Within HSE06, Zn5Se4S (R3m) is found to have a computed smallest direct band-gap energy Eg,dir of 2.37 eV, a computed fundamental gap including spin–orbit effects of 2.23 eV, a density ρ of 4.97 g/cc and an E_compound − E_competing phases of 8 meV/atom. Experimentally, ZnS0.2Se0.8 (P63mc) has a band gap of 2.84 eV (nanostructure, UV-vis absorption edge).
Ca7BiZr8(BO3)16 (P-1) was studied in PBE0, where its computed E_gap equals 2.7 eV.
Within r2SCAN, the (001) surface of NiMn2N2 (I4/mmm) (remark: on (001), next to Mn and N) is found to have a ΔE‡_diss from H₂(g) (r²SCAN) of 1.094 eV, a r2SCAN energy of H₂ fragments coadsorbed on neighboring sites of 0.76 eV and a r2SCAN transition-state energy for H₂ dissociation of 1.09 eV.
Within r2SCAN+rVV10, BiCu (Pmma, No. 51) is found to have a heat of formation of 0.1 eV per atom.
Within r2SCAN+rVV10, scandium pyrosilicate (P2₁/c, No. 14) is found to have a heat of formation of -3.4 eV per atom.
Within r2SCAN+D4, DyTh2 (P-3m1) (remark: 4f moments left out) is found to have a net spin moment of 0.0 μ_B/atom.
Ag₃MgCa₂ (P6₃/mmc, No. 194) was studied in r2SCAN, where its heat of formation equals -0.3 eV per atom.
Pb7ZrSn8Te16 (C2/m) was studied in r2SCAN+rVV10, where its V/N equals 33 Å3/atom.
Within r2SCAN+rVV10, Hf2Se (P63/mmc) is found to have a net spin moment of 0.0 μ_B/atom.
Within HSE06, GaNa₅Ge₂ (P2₁/m, No. 11) is found to have a computed E_gap of 0.4 eV.
Within r2SCAN, Sn₂Rh₃Si (P1, No. 1) is found to have a V/N of 16 Å3/atom.
CrCuAs₂S₆ (P2₁/c, No. 14) was studied in r2SCAN+rVV10, where its density ρ equals 3.66 g/cc, its E_compound − E_competing phases equals 137 meV/atom and its cohesive energy (E_coh) equals 3.55 eV per atom.
Within r2SCAN, Sc2O2(TeO3) (P21/c) is found to have a net spin moment of 0.0 μ_B/atom.
Sn₆Mn₆Zr (P6/mmm, No. 191) was studied in r2SCAN, where its V/N equals 19 Å3/atom.
AgCs₂F₄ (Cmce, No. 64) was studied in r2SCAN, where its compression modulus equals 31 GPa.
Within r2SCAN, AgDySi (P6̄2m, No. 189) is found to have a density ρ of 8.34 g/cc, an E_compound − E_competing phases of -43 meV/atom and an electronic DOS g(EF) of 0.13 per eV per atom.